DFT results

## tetragonal Y2Ni3MnGe4 (space group P-4m2), biaxial ε∥ = -1.6%, (001) plane
r²SCAN results
volume: 16.1 Å³ per atom

## SrBiFeNbO6 (space group R3)
SevenNet-l3i5 (machine-learned potential) results
volume: 13.9 Å³ per atom

## Ti5Ir4Al (space group P4/mmm)
r²SCAN-L results
volume: 15.3 Å³ per atom

## monoclinic Mg2MnIBr5 (space group Cm), alternating spin-up and spin-down (001) planes
rVV10 results
volume: 28.3 Å³ per atom

## tetragonal ZrAgPb (space group I4/mmm)
GGA-PBEsol results
volume: 21.5 Å³ per atom

## ZrNbSnS6 (space group Cm)
r²SCAN+D3(BJ) results
volume: 21.8 Å³ per atom

## orthorhombic MoRu4Co3 (space group Cmm2), pressurized to 4.5 GPa
PET-OMat-S (machine-learned potential) results
volume: 12.6 Å³ per atom

## monoclinic Sr2FeNbO6 (strontium iron niobate) (space group C2/m)
HISS results
remark: not the ground state
volume: 12.3 Å³ per atom

## orthorhombic CuCo2Sn2 (space group Pmma)
PET-OMat-S (machine-learned potential) results
volume: 15.6 Å³ per atom

## monoclinic benzene (C6H6) (space group P21/c), pressurized to 0.5 GPa
r²SCAN+D3(BJ) results
volume: 8.7 Å³ per atom
observed: C6H6 (P21/c) at ambient pressure: volume 8.58 Å³/atom (296 K, diffraction)

## YGe2 (space group I4/mmm)
PET-OMAD-S (machine-learned potential) results
volume: 20.2 Å³ per atom

## tetragonal K5AgO2Se (space group P4/mmm), ε_[001] = -1%, uniaxial
PET-OMat-S+D3(BJ) (machine-learned potential) results
volume: 28.1 Å³ per atom

## tetragonal ordered Mg0.5Cd0.5TlF3 (space group P4/mmm), pressurized to 12 GPa
PET-MAD-S 1.6 (machine-learned potential) results
volume: 13.6 Å³ per atom

## rhombohedral Pd6Se (space group R-3m), ε_[1-100] = -1%, uniaxial
PET-OMat-S (machine-learned potential) results
volume: 15.6 Å³ per atom

## NaGaSb (space group C2/m)
r²SCAN results
volume: 28.1 Å³ per atom

## Co4Ni (space group Immm), +1.6% biaxial strain in the (100) plane
r²SCAN results
volume: 11.0 Å³ per atom

## SnPt2Se6 (space group C2/m), +1% uniaxial strain along [010]
rev-vdW-DF2 results
volume: 23.6 Å³ per atom

## cubic MoCr4Al (space group F-43m)
r²SCAN results
volume: 12.7 Å³ per atom

## hexagonal CoNi5 (space group P-62m), biaxial ε∥ = -2%, (0001) plane
CHGNet 0.3.0 (machine-learned potential) results
volume: 10.5 Å³ per atom

## hexagonal MgNi2Te3 (space group P6322), biaxial ε∥ = -0.8%, (0001) plane
HISS results
volume: 20.3 Å³ per atom

## K3SiBr7 (space group P4/mbm)
SevenNet-l3i5 (machine-learned potential) results
volume: 34.9 Å³ per atom

## CuZnHgBS4 (space group I-4)
PET-OMAD-S (machine-learned potential) results
volume: 17.4 Å³ per atom

## Ca3MgC6 (space group Pm)
HISS results
volume: 15.8 Å³ per atom

## Zr6Co4AgAu (space group I4/mmm), -0.5% uniaxial strain along [001]
EAM (force field) results
volume: 17.7 Å³ per atom

## monoclinic C8H7Cl4N2O2 (space group P21/m)
SCAN+rVV10 results
volume: 11.3 Å³ per atom
observed: volume 11.99 Å³/atom (100 K, diffraction)

## Hf2Pt3Si4 (space group P-3m1)
SCAN results
volume: 17.5 Å³ per atom

## Zr3NbAl2C2 (space group P-3m1)
GGA-PBEsol results
volume: 16.3 Å³ per atom

## Ruddlesden-Popper strontium orthostannate (space group I4/mmm)
PET-OMAD-S (machine-learned potential) results
volume: 14.7 Å³ per atom

## C4H6Cl10Si4 (space group P-1), at 8 GPa
PET-OMAD-S+D3(BJ) (machine-learned potential) results
volume: 13.4 Å³ per atom
observed: C4H6Cl10Si4 (P-1) at ambient pressure: volume 18.94 Å³/atom (293 K, diffraction)

## tetragonal NaAlSi (space group P4/nmm), biaxial ε∥ = +2%, (001) plane
PBEsol+D3(BJ) results
volume: 20.1 Å³ per atom
observed: unstrained NaAlSi (P4/nmm): volume 21.03 Å³/atom (diffraction)

## cubic PuTl3 (space group Pm-3m)
LDA results
volume: 24.7 Å³ per atom

## orthorhombic Cs3NbSe2Te2 (space group Fmm2)
GGA-PBEsol results
volume: 43.1 Å³ per atom